DFT results

compound; method; mean atomic volume [Å³ per atom]; experimental value
rhombohedral iron(III) fluoride; r2SCAN+U; 12.8; volume = 12.98 Å³/atom (diffraction)